Computed values

According to HSE06@PBE, HfSnS4 (P-3m1) (-0.8% biaxial strain in the (0001) plane) has a calculated band gap of 1.77 eV. As measured, CaMnO3 (Pnma) has an optical gap of 1.55 eV (at room temperature, from the onset of optical conductivity). At the PBE0 level, CaMnO3 (Pnma) (spins ferromagnetic) shows a calculated band gap of 2.49 eV. At the GLLB-SC level, AsTaO4 (Cmmm) shows a calculated band gap of 1.90 eV. In experiments on SrTiO3 (Pm-3m), the band gap is 3.2 eV (bulk). According to GW (G0W0 from LDA), tausonite (SrTiO3) has a calculated band gap of 3.38 eV. As measured, Cd0.25Zn0.75Se (alloy, F-43m) has a band gap of 2.46 eV (film, 15 K, photoluminescence). At the GGA-PBEsol level, ordered Cd0.25Zn0.75Se (R3m) shows a calculated band gap of 0.91 eV. According to GGA-PBEsol, Ru3Si (Fm-3m) (on the lattice of Fe3Si) has a calculated band gap of 0.00 eV. At the GGA-PBEsol level, LaTi2BiO6 (R32) (+1.6% biaxial strain in the (0001) plane, other dimensions held) shows a calculated band gap of 0.00 eV. In the lab, LaAlO3 (perovskite) shows a band gap of 5.6 eV (d-state bandgap). According to GW (G0W0 from PBE), cubic LaAlO3 has a calculated band gap of 4.70 eV. In the lab, TlCl (cubic, Pm-3m) shows a band gap of 3.2 eV. At the GLLB-SC level, TlCl (Fm-3m) shows a calculated band gap of 4.64 eV. According to HSE06@PBE, SnSi7C8 (P3m1) (-1.6% biaxial strain in the (0001) plane) has a calculated band gap of 1.50 eV. According to r²SCAN, Cu6GaPb (Pmm2) (-2% uniaxial strain along [100]) has a calculated band gap of 0.00 eV. Measurements on MoSSe (P3m1) find a band gap of 1.96 eV (film, 1 layer, 13 K, scanning tunnelling spectroscopy). According to GW (G0W0 from PBEsol), MoSSe (P-6m2) (-2.4% uniaxial strain along [1-100], other dimensions held) has a calculated band gap of 1.06 eV.